Computed values

| crystal | symmetry | case | theory | result | experiment |
|---|---|---|---|---|---|
| lithium copper oxide LiCuO2 | Pmmn | (010) slab | r2SCAN+U+rVV10 | surface energy 0.29 J/m2 | - |
| Gd2S3-type Y2O3 | Pnma | - | DFT (r2SCAN) | net moment 0.00 μB/atom | - |
| bixbyite In2O3 | Ia-3 | - | DFT (r2SCAN) | volume 13.1 Å³/atom | volume = 12.94 Å³/atom (diffraction) |
| Zr4HfSc7Ca4AsS23 | P1 | - | DD-r2SCANH with spin-orbit coupling | calculated band gap 2.03 eV | - |